We ran DFT (r2SCAN) on LiGe in P4/mmm and found that its volume is 15.5 Å^3/atom. When LiGe (I41/a) is measured, the volume is 17.23 Å³/atom (293 K, diffraction).

We ran DFT (r2SCAN) on hexagonal HfNbN<sub>2</sub> in P6<sub>3</sub>/mmc, No. 194 and found that its ρ<sub>calc</sub> is 11.15 g/cm³, its formation energy ΔE<sub>cp</sub> relative to the most competing phases is 126 meV/atom, its crystal binding energy relative to isolated atoms is 7.10 eV per atom and its electronic DOS g(E<sub>F</sub>) is 0.48 per eV per atom.

We ran DFT (r2SCAN) on cubic Ho<sub>4</sub>Sb<sub>3</sub> in I-43d, No. 220 and found that its Allen–Dynes logarithmic average frequency is 9.6 meV, its r2SCAN London penetration depth λ<sub>L</sub> in the clean limit is 104 nm, its clean-limit coherence length (r2SCAN) is 135 nm, its relative width of the superconducting gap distribution on the Fermi surface (r2SCAN functional) is 32 % and its twice the first moment of the Eliashberg function α²F(ω) in r2SCAN is 75 meV².

We ran DFT (r2SCAN) on CaNiGe2 in Cmcm and found that its ΔE<sub>f</sub> is -0.57 eV per atom.

When tetragonal HfTa<sub>3</sub>Ge<sub>4</sub>As<sub>4</sub> in P4mm, No. 99 is calculated with DFT (r2SCAN), the ΔE<sub>f</sub> is -0.48 eV per atom.

When rhombohedral SiSF<sub>8</sub> in R3m, No. 160 is calculated with the Bethe-Salpeter equation for an X-ray absorption spectrum (on r2SCAN's bands), the Bethe–Salpeter S 1s photoabsorption cross section at the lowest-energy peak is 1.45 Mb.

When hafnon (HfSiO<sub>4</sub>) (temperature: 300) is calculated with Boltzmann equation in r2SCAN, the BTE-calculated mean phonon thermal conductivity κ<sub>ph</sub> at 300 K using the r²SCAN functional is 20.27 W m-1 K-1, the r2SCAN phonon thermal conductivity κ<sub>ph</sub> in the direction of poorest heat conduction at 300 K is 19.3 W m-1 K-1, the r2SCAN Boltzmann-transport lattice thermal conductivity anisotropy (highest/lowest direction) at 300 K is 1.15, the mean ratio of phonon line width to phonon frequency at 300 K (DFT-BTE, r2SCAN) is 1.00 % and the ratio of coherence conductivity κ<sub>c</sub> to total lattice thermal conductivity κ<sub>L</sub> at 300 K (BTE with the r2SCAN functional) is 1.60 %. In experiments on HfSiO4 (I41/amd), the thermal conductivity is 11 W/(m K) (polycrystal, 295 K).

When trigonal Cu<sub>2</sub>GaAlO<sub>4</sub> in P-3m1, No. 164 is calculated with an optimally tuned hybrid (PBE-based), the tuned short-range Hartree–Fock exchange fraction is 27.0 % and the second central moment of the Wannier function used in the tuning procedure is 0.72 Å².

We ran DFT (r2SCAN) on AlGeO3 in P-31m and found that its r2SCAN-BTE κ<sub>l</sub> ∥ a at 300 K is 50.64 W m-1 K-1, its lattice thermal conductivity along the b axis at 300 K (BTE, r2SCAN) is 50.64 W m-1 K-1, its lattice thermal conductivity along [001] at 300 K obtained by solving the BTE with r2SCAN force constants is 33.17 W m-1 K-1, its cutoff MFP giving half of the total lattice thermal conductivity at 300 K by the BTE with the r2SCAN meta-GGA is 208.8 nm, its isotropic average of the lattice thermal conductivity tensor at 300 K without isotopic disorder (phonon Boltzmann equation, r2SCAN meta-GGA) is 46.49 W m-1 K-1 and its fractional four-phonon contribution to the inverse lifetime of heat-carrying phonons at 300 K from Boltzmann transport theory at the r2SCAN level is 1.6 %.

We ran Meep, on r2SCAN+U on orthorhombic NiPt<sub>3</sub>O<sub>4</sub> in Cmmm, No. 65 and found that its wire grid polarizer contrast ratio at 365 nm is 17.6 dB and its 365 nm transmittance as a wire-grid polarizer is 71 %.

When Tb5PbTe5 in C2/m, No. 12 is calculated with r2SCAN+rVV10, the ΔE<sub>f</sub> is -1.53 eV per atom.

When K2NaSbS4 in I-42m is calculated with r2SCAN+rVV10, the total magnetic moment per atom is 0.00 Bohr magnetons per atom.

When trigonal AgCu<sub>5</sub>O<sub>3</sub> in P-3m1, No. 164 is calculated with r2SCANh, the calculated electronic band gap is 1.43 eV.

When PbSc2Te3Se in Pnma is calculated with DFT (r2SCAN), the ρ<sub>calc</sub> is 6.11 g/cm³, the formation energy ΔE<sub>cp</sub> relative to the most competing phases is 46 meV/atom and the crystal binding energy relative to isolated atoms is 4.14 eV per atom.

We ran r2SCAN with the coupling to phonons on tetragonal TiNb<sub>4</sub>Al in P4/mmm, No. 123 (spin-orbit: if heavy) and found that its γ (r2SCAN, with SOC correction if any) is 26.28 mJ/(mol K²).

We ran DFT (r2SCAN) on cubic Nb<sub>6</sub>NiSn in Pm-3, No. 200 and found that its largest site-resolved magnetic moment is 0.58 Bohr magnetons, its μ_0M_s is 0.18 T and its magnitude of the spin polarisation of the Fermi-level density of states is 6 %.

When cubic Rb<sub>2</sub>Sn<sub>2</sub>O<sub>3</sub> in I2<sub>1</sub>3, No. 199 is calculated with r2SCAN+rVV10, the ρ<sub>calc</sub> is 4.81 g/cm³, the formation energy ΔE<sub>cp</sub> relative to the most competing phases is -54 meV/atom and the crystal binding energy relative to isolated atoms is 4.07 eV per atom.

When orthorhombic TlCuZnI<sub>4</sub> in I222, No. 23 is calculated with DFT (r2SCAN), the pressure coefficient of the mean refractive index is 87.20 10⁻³ per GPa, the maximum stress-optic coefficient is 50.23 per TPa, the maximum acousto-optical figure of merit n⁶p²/(ρv³) for longitudinal sound waves is 232.23 10⁻¹⁵ s³/kg and the largest Brillouin scattering figure of merit n⁷p²/ρv is 1552.8 10⁻⁹ m² s/kg.

When CuPt-ordered InGaP2 in R3m (bands: hse06, direction: fastest, kelvin: 300, field: 20, length: 50) is calculated with ensemble Monte Carlo (on r2SCAN's valleys corrected by HSE06), the peak electron drift velocity is 2.19 10⁷ cm/s, the applied field needed to bring electrons to 90% of their highest drift velocity is 11 kV/cm, the field E<sub>p</sub> at the maximum of the electron velocity-field characteristic is 16 kV/cm, the electron velocity roll-off from the peak field E<sub>p</sub> to 2E_p is 26 %, the electron v<sub>d</sub> (20 kV/cm) is 2.08 10⁷ cm/s and the average energy per electron in an electric field of 20 kV/cm is 0.259 eV.

When cubic PbW<sub>4</sub>O<sub>12</sub> in Im-3m, No. 229 is calculated with DFT (r2SCAN), the ρ<sub>calc</sub> is 8.26 g/cm³, the formation energy ΔE<sub>cp</sub> relative to the most competing phases is 22 meV/atom, the crystal binding energy relative to isolated atoms is 6.24 eV per atom and the electronic DOS g(E<sub>F</sub>) is 0.16 per eV per atom.

We ran DFT (r2SCAN) on hexagonal Ge<sub>2</sub>MoN<sub>4</sub> in P6<sub>3</sub>/mmc, No. 194 and found that its calculated electronic band gap is 0.90 eV.

When tetragonal Si<sub>11</sub>As<sub>4</sub> in P-4m2, No. 115 is calculated with DFT (r2SCAN), the ΔE<sub>f</sub> is -0.02 eV per atom.

We ran DFT (r2SCAN) on hexagonal TaS in P-6m2, No. 187 and found that its volume is 15.3 Å^3/atom.

We ran DFT (r2SCAN) on trigonal Tl<sub>3</sub>InSb<sub>2</sub>Te<sub>2</sub>Se<sub>4</sub> in P-3m1, No. 164 and found that its volume is 30.0 Å^3/atom.

We ran r2SCAN+rVV10 on tetragonal Y<sub>4</sub>Bi<sub>3</sub>Te<sub>3</sub> in P4mm, No. 99 and found that its ΔE<sub>f</sub> is -1.27 eV per atom.

When the (010) surface of Cs3Bi2NbV2O12 in C2/c is calculated with DFT (r2SCAN), the γ<sub>surf</sub> is 0.26 J m⁻².

We ran DFT (PBEsol) on cubic Sc<sub>8</sub>N<sub>7</sub> in Fm-3m, No. 225 (wavelength: 555, thickness: 200) and found that its b* (yellowness/blueness) is 0.0, its C* is 1, its solar absorptance α<sub>s</sub> (flat surface) is 67 %, its luminous transmittance in daylight (200 nm film) is 1 %, its width of the energy window where the principal components of Re ε differ in sign is 0.00 eV and its polarization-dependent reflectance difference (555 nm) is 0 points.

When pyrite-type NiAs<sub>2</sub> in Pa-3, No. 205 (temperature: 600, bands: hse06) is calculated with Boltzmann transport with scattering in proportion to the density of states (r2SCAN's bands fitted to HSE06's, with spin-orbit coupling), the Seebeck coefficient α (no doping, 600 K, 1/τ ∝ DOS) is 23 μV/K.

We ran DFT (r2SCAN) on tetragonal ZnBeSi<sub>2</sub>N<sub>4</sub> in I-4, No. 82 and found that its ΔE<sub>f</sub> is -1.13 eV per atom.

We ran DFT (r2SCAN) on tetragonal MgCu<sub>2</sub>Ge in I4<sub>1</sub>/amd, No. 141 and found that its ΔE<sub>f</sub> is -0.14 eV per atom.

We ran r2SCAN, from the Fermi surface on hexagonal TaNbN<sub>2</sub> in P-6m2, No. 187 and found that its average unscreened plasma frequency is 1.09 eV.

We ran hybrid DFT (HSE06) on orthorhombic SrV<sub>2</sub>O<sub>6</sub> in Pnma, No. 62 and found that its drain-induced barrier lowering (DIBL) of the n-channel transistor is 78 mV/V, its electron drift mobility along the source–drain axis is 2.5 cm2/V·s, its POP scattering rate for electrons in the channel is 181.9 per ps and its subthreshold swing (SS) of the n-channel transistor is 76 mV per decade.